Formula  Symmetry  Case  Method  Remark  Result  expt.
ScLiO2  P63/mmc  -  MACE-MPA-0 (machine-learned potential)  without LO-TO splitting  highest optical phonon frequency at Γ 893 1/cm  -
BaCaAg₂As₂  P-3m1, trigonal  -  PET-MAD-S 1.6 (machine-learned potential)  -  polycrystalline shear modulus in the Voigt-Reuss-Hill approximation 30.71 GPa; Hill Young's modulus E_H 77.44 GPa; elastic tensor component C11 119.1 GPa; elastic tensor component C12 43.06 GPa; elastic tensor component C13 29.19 GPa; elastic tensor component C33 67.78 GPa  -
Cu₃ScAl₂O₆  C2/m, monoclinic  -  r2SCAN-L  -  conduction-band effective mass 0.71 mₑ  -
Li₂BiSbTe₄  P2/m, monoclinic  -  HISS+SOC  -  calculated lowest direct bandgap 0.711 eV  -
YIr₂Zn  R3m, rhombohedral  -  DFT-r2SCAN  without LO-TO splitting  highest optical phonon frequency at Γ 220 1/cm  -
rock salt AlN  -  -3.6% biaxial strain in (001), no Poisson relaxation  AM05  -  E(ε) − E(0) 47.92 meV/atom; average of the two in-plane principal stresses (tension taken as positive) -28.26 GPa  -
Ag2CdVTe4  I-42m  -  DFT-r2SCAN  -  frequency of the lowest Γ-point optical mode (negative values denote imaginary frequencies) 32.75 1/cm  -
CdZn3Se4  P-4m2  +1.5% biaxial strain in the (110) plane  DD-r2SCANH  -  calculated band gap 2.24 eV  CdZn3Se4 (alloy, F-43m): band gap = 2.46 eV (film, 15 K, photoluminescence)